DFT results

Crystal & Space group & System & Method & Computed smallest direct gap [eV] & experiment \\
\hline
Cs2TiF6 & Fm-3m & (110) surface, 12.7 Å film & HSE06 & 7.142 & - \\
MgCN2 & - & (11-20) film, approximately 8 Å thick, with Ba on the outermost Mg sites & EV93 & 1.287 & - \\
monoclinic LiSeAsS(010) surface & Cm & slab thickness = 5.3 Å & optB88-vdW & 1.280 & - \\
cuprite (Cu2O) & - & (311) surface plane, slab thickness = 5.1 Å & HISS & 2.526 & bulk Cu2O (Pn-3m): band gap 2.1 eV (298 K) \\
rhombohedral Hf3S3Se2Te & R3 & - & HSE06+D3 & 2.026 & - \\
Na3Sr3Sb2Bi & - & (10-10) film, slab thickness of about 14 Å, indexed in the ordered cell, Sr atoms nearest the surface replaced with Ca & HISS & 1.181 & - \\
vacancy-ordered double perovskite Cs2HfBr6 & Fm-3m & - & HSE12s & 4.590 & - \\
orthorhombic barium selenide BaSe3(001) surface & Cmcm & slab thickness = 11.7 Å & r²SCAN & 0.842 & bulk BaSe3 (P-421m): smallest direct gap 1.7 eV (powder, optical absorption edge) \\